| Crystal | Space group | Functional | Volume per atom [Å^3/atom] | experimental value |
|---|---|---|---|---|
| CuGa2Ta | #123 | DFT-r2SCAN | 14.6 | - |
| lithium metaaluminate | #33 | DFT-r2SCAN | 10.1 | LiAlO2 (P41212): volume 10.43 Å³/atom (345 K, diffraction) |